Computed values

## perovskite gadolinium manganite
r2SCAN+U results
volume: 12 Å³/atom
measured: volume 11.59 Å³/atom (diffraction)

## Nb2W5 (space group R-3m, rhombohedral)
r²SCAN results
permittivity at 633 nm (ε1): -3.0
permittivity at 633 nm (ε2): 25

## GaSbF6 (space group C2/m, monoclinic)
HSE06 results
calculated band gap: 5.0 eV

## La6InSn2 (space group P-62m)
r²SCAN results
elastic constant (C11): 68.1 GPa
elastic constant (C12): 33.5 GPa
elastic constant (C13): 32.6 GPa
elastic constant (C33): 61.7 GPa
elastic constant (C44): 20.9 GPa

## SrGaN (space group P4/nmm)
r²SCAN results
elastic constant (C11): 109 GPa
elastic constant (C12): 31.5 GPa
elastic constant (C13): 30.4 GPa
elastic constant (C33): 195 GPa
elastic constant (C44): 2.8 GPa
elastic constant (C66): 41.3 GPa

## Sr2Ag6ZnGa (space group C2/m, monoclinic)
r²SCAN results
volume: 24 Å³/atom

## Au3Al (space group Immm)
r²SCAN results
interband ε2 (3 eV): 11
interband ε2 (5 eV): 4.5

## SrPuI6 (space group C2/c)
r2SCAN+rVV10 results
field gradient Vzz (Sr): 1.49 ×10²¹ V/m²
field gradient's asymmetry (Sr): 0.44
quadrupole coupling size (Sr): 11.0 MHz
highest NQR line (Sr): 1.80 MHz